DFT results

| formula | space group | case | functional | ionization energy [eV] | observed |
|---|---|---|---|---|---|
| CuInTe2 | I-42d | (001) surface, ending in half a plane of Te over CuIn, from the bulk band edges | HSE | 4.7 | - |
| barium zinc chloride BaZnCl4 | #60 | (001) surface plane, Cl-terminated, with Cl and BaZn beneath, from the bulk band edges | r2SCAN+rVV10 | 8.1 | - |
| B6O18Sr7Zr | #148 | (31-42) surface plane, terminated by 2 O, with O beneath, from the bulk band edges | HSE | 6.7 | - |
| vacancy-ordered double perovskite cesium hexachlorostannate | #225 | (331) surface plane, terminated by 2 Cl, with CsCl beneath, from the bulk band edges | r2SCAN+rVV10 | 7.5 | - |
| SnVO4 | Cmmm | (100) surface, ending in O over SnVO2, from the bulk band edges | HSE | 8.8 | - |
| tetragonal AuCsI3 perovskite | - | (101) surface plane, terminated by half a layer of Au, with I beneath, from the bulk band edges | HSE | 5.9 | - |
| Ca2O9V2 | #15 | (11-1) surface plane, Ca-terminated, with 2 O beneath, from the bulk band edges | r²SCAN | 6.0 | - |
| Cd5S4Te | #119 | (1110) surface plane, Cd5S4Te-terminated, with Cd5S4Te beneath, from the bulk band edges | r2SCAN+rVV10 | 5.7 | - |
| CrLaO6Te | #163 | (10-12) surface plane, terminated by 2 O, with 2 O and CrTe beneath, from the bulk band edges | r2SCAN+U | 6.4 | - |
| H3ISr2 | #164 | (0001) surface plane, terminated by half a layer of I, with Sr beneath, from the bulk band edges | HSE | 5.2 | - |
| BiIn2IrO8 | Cmmm | (010) surface, ending in 2 O over BiIn2IrO4, from the bulk band edges | HSE | 7.8 | - |
| LaF3 (lanthanum fluoride) | #194 | (10-10) surface plane, terminated by half a layer of F, with LaF2 beneath, from the bulk band edges | r²SCAN | 8.6 | LaF3 (P-3c1): ionisation energy 11.7 eV (film, ultraviolet photoemission threshold) |
| As2Ca2OSr2 | #139 | (116) surface plane, terminated by half a layer of Ca, with As beneath, from the bulk band edges | r2SCAN+rVV10 | 3.3 | - |
| indium gallium oxide InGa3O6 | #2 | (010) surface plane, O-terminated, with InGaO3 beneath, from the bulk band edges | r²SCAN | 6.9 | - |
| MnS6Te2 | #12 | (20-1) surface plane, terminated by 2 S, with S beneath, from the bulk band edges | r2SCAN+rVV10 | 5.6 | - |
| Ga3AlSb4 | P-43m | (210) surface, ending in half a plane of Ga over half a plane of Sb, Ga (out of GaAl) and 2 Sb, from the bulk band edges | r2SCAN+rVV10 | 4.5 | - |